First-principles data

Measurements on Ti (P63/mmc) find a volume of 17.64 Å³/atom (diffraction). rev-vdW-DF2 gives alpha-Ti [P63/mmc] an atomic volume of 17.0 Å^3/atom. transition-state theory on optB88-vdW//r²SCAN+rVV10 gives MoCl5 adsorbed on bare Mo(110) (1.12 nm² cell, gas at 10 Pa) (remark: not checked against measurements; a lower, reacted state exists; its electronic state is in doubt) a log10(equilibrium coverage) of the molecularly adsorbed species at 250 °C, as a fraction of sites and with reactions neglected of 0.0. B3LYP-D4/C-PCM with no outer waters gives Cu(H<sub>2</sub>O)<sub>4</sub>⁺ (aq) (tetrahedral shape, 2S + 1 = 1) a length of the O–H bond to the most positive H atom of 0.970 Å, a ZPE correction of 247.7 kJ/mol, a harmonic frequency ω of the symmetric stretching vibration of the bonds around Cu of 277 cm-1 and a coordination number of Cu of 4. r²SCAN gives wurtzite GaN with Mg on 16.7% of the cation sites and Zr on 16.7% of the cation sites (stress-free, one quasi-random Ga32Mg8Zr8N48 cell, uniform polarization reversal through the layered hexagonal structure) (remark: not checked against measurements) a ferroelectric switching barrier of 239.4 meV per formula unit, an end-point energy difference of the switching path (final minus initial) at fixed dopant arrangement of -1.0 meV per formula unit and a ½ΔP on switching, c-axis component of 118.7 μC/cm². optB88-vdW//rev-vdW-DF2 predicts that cyclo[CH2CH2CH2CH2CH2] adsorbed on N-terminated ε-TaN(10-11) (remark: the same calculation in rev-vdW-DF2 missed its lab check on binding energies) has a Gibbs adsorption energy within the harmonic approximation at 200 °C and 10 Pa of 0.36 eV, a Gibbs adsorption energy within the harmonic approximation at 300 °C and 10 Pa of 0.60 eV and a Gibbs adsorption energy within the harmonic approximation at 400 °C and 10 Pa of 0.85 eV. RPBE//r²SCAN+rVV10 predicts that pyridine adsorbed on bare C54 TiSi<sub>2</sub>(001) surface (cell footprint 1.57 nm²) (remark: not checked against measurements; the slab has a lower form) has a molecular adsorption energy (negative if bound) of -0.15 eV. r²SCAN + T-matrix and Boltzmann transport gives a Nb-for-Al substitution in α-Al<sub>2</sub>O<sub>3</sub> [R-3c, #167] (q = -1, S = 3/2, n<sub>def</sub> = 1×10²⁰ cm⁻³, without phonon–carrier scattering, orientational average) (remark: this method missed its lab check on dopants that give free carriers; the defect's scattering is probably a little low; leaves out scattering by the defect's spin or reorientation) a phonon thermal conductivity at 200 K of 45.6 W/(m K), a phonon thermal conductivity at 400 K of 21.2 W/(m K) and a phonon thermal conductivity at 600 K of 14.6 W/(m K). PBEsol + Boltzmann transport with a constant mean free path gives Cu1 Ge2 La1 [Cmcm, #63] (geometry optimized at the r²SCAN level, axis convention c < a < b) (remark: not checked against measurements) a [ρ(B) − ρ(0)]/ρ(0) (orbital, B ⊥ J, mean of three axes, Bλ = 100 T nm) of 4.6 %, a [ρ(B) − ρ(0)]/ρ(0) (orbital, B ⊥ J, mean of three axes, Bλ = 1000 T nm) of 110 %, a longitudinal Lorentz-force magnetoresistance Δρ/ρ<sub>0</sub> (three-axis mean, B × mean free path = 100 T nm) of 2.6 % and a longitudinal Lorentz-force magnetoresistance Δρ/ρ<sub>0</sub> (three-axis mean, B × mean free path = 1000 T nm) of 42 %. ωB97M-V/SMD//B3LYP-D4 gives H<sub>3</sub>O⁺-assisted cleavage of the Ge–N bond in Ge(OH)<sub>3</sub>-NHGe(OH)<sub>3</sub> (a model cluster for the oxidized germanium nitride surface) by HF in water (3 more waters included explicitly, 1 mol dm⁻³ etchant with its components already associated, proceeds associatively) (remark: this method missed its lab check; the change with temperature is unreliable) a largest free energy barrier at 80 °C measured from the reactants or any preceding minimum of 33.2 kJ/mol and a log10 k (Eyring, per bond, k in s⁻¹, 80 °C, 1 M preassociated etchant) of 8.0. LAK on r²SCAN geometries gives an O atom (bonded to 1 In and 3 Zn; 2.63 Å from the defect) at an O vacancy holding two H (charge 0; as two H on metals; the missing O was bonded to 3 In and 1 Zn; nearest metals In at 2.1 Å, Zn at 2.1 Å, In at 2.2 Å, In at 2.6 Å and Zn at 2.9 Å) in amorphous In-Zn oxide (In:Zn = 1:3) (remark: such values missed their lab check; a learned potential made the glass) a nuclear quadrupole coupling constant C_Q of ¹⁷O of 2.48 MHz. LAK on r²SCAN geometries predicts that an O atom (bonded to 3 In and 1 Ga; 3.62 Å from the defect) at an O vacancy (charge +2; the missing O was bonded to 2 In and 2 Zn; nearest metals In at 2.0 Å, Zn at 2.3 Å, Zn at 2.3 Å, In at 3.0 Å and Zn at 3.4 Å) in amorphous phase of In-Ga-Zn-O with 3:1:1 cation stoichiometry (remark: such values missed their lab check; a learned potential made the glass; includes a lasting rearrangement of the glass) has a nuclear quadrupole coupling constant C_Q of ¹⁷O of -2.52 MHz. B2GP-PLYP-D3(BJ)//ωB97X-D3(BJ) predicts that Br⁻ formation from gaseous CF<sub>2</sub>Br by electron-induced ion-pair dissociation, leaving CF<sub>2</sub>⁺ (remark: not checked against measurements) has a 0 K thermochemical threshold energy of 9.45 eV. r²SCAN+rVV10 predicts that the band of the rock of CH3 bonded to Si (mixed with the wag of SiH2 bonded to C and Ge; Si-C stretch of CH3 bonded to Si; the lower in wavenumber of 2 such; one mode per cell) at the reacting site after the step SiH3CH3(g) → SiH2CH3* + H* (at the two atoms of one dimer (bare Ge and bare Ge)) on Si(001)-(2×1) surface terminated with hydrogen except at the reaction site (cell covering 2.4 square nanometres) (remark: the product may have lower forms) has a harmonic frequency ω of 673 cm-1 and a harmonic wavenumber after deuteration (H → D) of 497 cm-1. ωB97M-V//ωB97X-D3(BJ) predicts that the gas-phase dissociation CuH(vtms)⁺ (rearranged) → CuH⁺ + SiMe3(vinyl) (vtms: vinyltrimethylsilane) (remark: not checked against measurements) has a ΔE<sub>diss</sub>(0 K) of 3.06 eV. transition-state theory on optB88-vdW//r²SCAN+rVV10 predicts that the reaction Mo(CO)5* + H2 → Mo(CO)5(H2) (which leaves the surface) on a-SiO2 surface (4.1 OH·nm⁻²) after conversion of Mo(CO)6 to Mo(CO)5* with CO evolution (1.45 nm² cell, gas at 10 Pa) (remark: not checked against measurements; one patch of a glass that a learned potential made; the slab has a lower form) has a log10 of the net rate per site in s⁻¹ at 150 °C, for this reaction in the absence of competing ones of -3.5, a log10 of the net rate per site in s⁻¹ at 250 °C, for this reaction in the absence of competing ones of -1.1, a log10 of the net rate per site in s⁻¹ at 350 °C, for this reaction in the absence of competing ones of 0.4 and a log10 of the net rate per site in s⁻¹ at 450 °C, for this reaction in the absence of competing ones of 1.2. r²SCAN+rVV10 gives the reaction Sr* + 2 F* + 2 Sn(acac)2(g) → Sr vacancy + Sr(acac)2(g) + 2 SnF(acac)(g) at a top Sr atom (originally bonded to 7 F) on SrF2(111) (1.29 nm² cell) (remark: this method missed its lab check on which materials etch) an overall reaction energy per atom removed of 5.35 eV.